Calculated properties

Within HSE12s, cubic perovskite strontium ferrate(IV) (↑↑ spin arrangement) is found to have a calculated band gap of 0.00 eV. In experiments on SrFeO3 (Pm-3m), the band gap is 0.0 eV (film, ellipsometry).

Within DFT-PBEsol, orthorhombic BeHgGe$_{2}$P$_{4}$ [Fmm2] is found to have a calculated band gap of 0.19 eV.

Within DFT (r2SCAN), rhombohedral RbAuF$_{6}$ [R$\bar{3}$] ((0001)-plane biaxial strain: +1%) is found to have a calculated band gap of 2.69 eV.

rhombohedral Al$_{2}$W$_{5}$ [R$\bar{3}$m] was studied in HISS, where its calculated band gap equals 0.00 eV.

Within PBEsol+DMFT, SrNi2P2 [I4/mmm] is found to have a calculated band gap of 0.00 eV. Experimentally, SrNi2P2 (phase not stated) has a band gap of 0 eV (a metal, no gap).

Within hybrid DFT (HSE06), KCr2F7 [Cmmm] (on the lattice of KTi2F7) is found to have a calculated band gap of 2.84 eV.

Within mBJ, orthorhombic HfSi$_{2}$O$_{6}$ [C222] is found to have a calculated band gap of 7.88 eV.

triclinic C$_{4}$H$_{12}$Cl$_{6}$O$_{4}$Ta$_{2}$ [P$\bar{1}$] was studied in DD-RSH-CAM, where its calculated band gap equals 6.47 eV.

Within hybrid DFT (HSE06), monoclinic LaPtAu$_{2}$ [C2/c] (at p = 4.5 GPa) is found to have a calculated band gap of 0.00 eV.

Ba2HfSTe2Se [Immm] (+0.8% biaxial strain in the (010) plane) was studied in DFT-PBEsol (remark: doubtful: the gap is so narrow that the bands may be crossed or inverted), where its calculated band gap equals 0.10 eV.

Within hybrid DFT (HSE06), Cd4Pd2GaAl [P-6m2] (+2.4% biaxial strain in the (0001) plane) is found to have a calculated band gap of 0.00 eV.

Within hybrid DFT (HSE06), orthorhombic WAlO$_{4}$ [Cmmm] (-1.5% uniaxial deformation along [010]) is found to have a calculated band gap of 0.00 eV.

tetragonal triuranium silicide [I4/mmm] (initial structure: Fmmm) was studied in hybrid DFT (HSE06), where its calculated band gap equals 0.00 eV. As measured, U3Si (I4/mcm) has a band gap of 0 eV (metallic, no gap).

chalcopyrite AgAlS2 [I-42d] was studied in hybrid DFT (HSE06), where its calculated band gap equals 3.17 eV. Experimentally, it has a band gap of 3.13 eV (chalcopyrite).

tetragonal Fe$_{5}$Si [P4/mmm] was studied in DFT (LDA), where its calculated band gap equals 0.00 eV.

SnGeSeTe [Pmmm] (at 1 GPa) was studied in rSCAN, where its calculated band gap equals 0.00 eV.